Computed values

| formula | space group | system | functional | V/N [Å³ per atom] | experiment |
|---|---|---|---|---|---|
| MgPb2SnTe4 | P2/m | - | GGA-PBEsol | 31.0 | - |
| BaCaNi | P2_1/m | uniaxial strain ∥ [100]: +2% | r²SCAN | 35.6 | - |
| zinc-blende ZnSe | F-43m | uniaxial strain ∥ [001]: +3% | Stillinger-Weber (force field) | 23.0 | unstrained ZnSe (F-43m): volume 22.55 Å³/atom (diffraction) |
| Ca3Mg2Cu2P4 | P-3m1 | - | r²SCAN | 19.7 | - |
| NaLi2O3 | R32 | - | MACE-MPA-0 (machine-learned potential) | 10.9 | - |
| TaRuAu | I4mm | - | r²SCAN | 16.3 | - |
| CdHfO3 | R-3 | +0.8% biaxial strain in the (10-10) plane | r²SCAN | 13.3 | - |
| D022 VAl3 | I4/mmm | +0.5% biaxial strain in the (110) plane | AM05 | 14.5 | - |
| tetrafluorosilane | I-43m | under 8 GPa | HSE06+D3 | 11.5 | SiF4 (I-43m) at ambient pressure: volume 15.83 Å³/atom (diffraction) |
| L12 ZrRh3 | Pm-3m | - | HSE | 14.9 | volume 15.14 Å³/atom (diffraction) |
| magnesium metaphosphate | C2/m | - | LDA | 10.8 | - |
| Ga6BAs7 | R3m | - | PET-MAD-S 1.6 (machine-learned potential) | 21.4 | - |
| K2HfTeO6 | Fm-3m | uniaxial strain ∥ [001]: -2.4% | r²SCAN | 12.6 | - |
| Pb2H2O2ClBr | P3m1 | - | GGA-PBEsol | 19.0 | - |
| TiTa3C2P2 | P3m1 | - | vdW-DF-cx | 13.1 | - |
| V3Mo2 | R-3m | uniaxial strain ∥ [0001]: -1.5% | HSE | 13.8 | - |
| Zn2STe | R3m | +1% biaxial strain in the (10-10) plane | Stillinger-Weber (force field) | 24.6 | - |
| YIn4As5 | I-4m2 | - | HSE | 29.6 | - |
| GePb3C3Sn | R3m | - | HSE | 21.4 | - |
| Hg2SnGeP4 | I-4 | - | MS-B86bl | 24.2 | - |
| HfNbC | Fmmm | - | GGA-PBEsol | 13.4 | - |
| B2PSb | R3m | - | PET-OMat-S (machine-learned potential) | 15.0 | - |
| GdOs2Si2 | I4/mmm | - | HSE | 16.8 | - |
| Cu2ZnSiS4 | Pc | +1.5% biaxial strain in the (001) plane | PET-MAD-S 1.6+D3(BJ) (machine-learned potential) | 17.9 | unstrained Cu2ZnSiS4 (Pmn21): volume 18.26 Å³/atom (296 K, diffraction) |